{"formula": "Li2SiTe3", "sg": "Imm2", "xc": "DFT-r2SCAN", "formation energy [eV/atom]": -0.62}
{"formula": "CuBr2", "sg": "Pa-3", "xc": "DFT-PBEsol", "remark": "doubtful", "largest spin moment on one atom [μB]": 0.185, "measured": "CuBr2 (C2/m): ordered moment = 0.39 μB (for Cu, at 1.8 K, by neutron diffraction, on a powder)"}
{"formula": "Hf3Si3N8", "sg": "R3", "case": "+4.5% biaxial strain in the (0001) plane, other dimensions held", "xc": "AM05", "electron effective mass [m_e]": 2.15}
{"formula": "alpha-CF4", "sg": "C2/c", "case": "at 3 GPa", "xc": "HSE06+BSE", "binding energy of the lowest direct exciton [eV]": 3.381, "energy of the lowest bright exciton [eV]": 10.06, "refractive index at 589 nm with excitons": 1.392}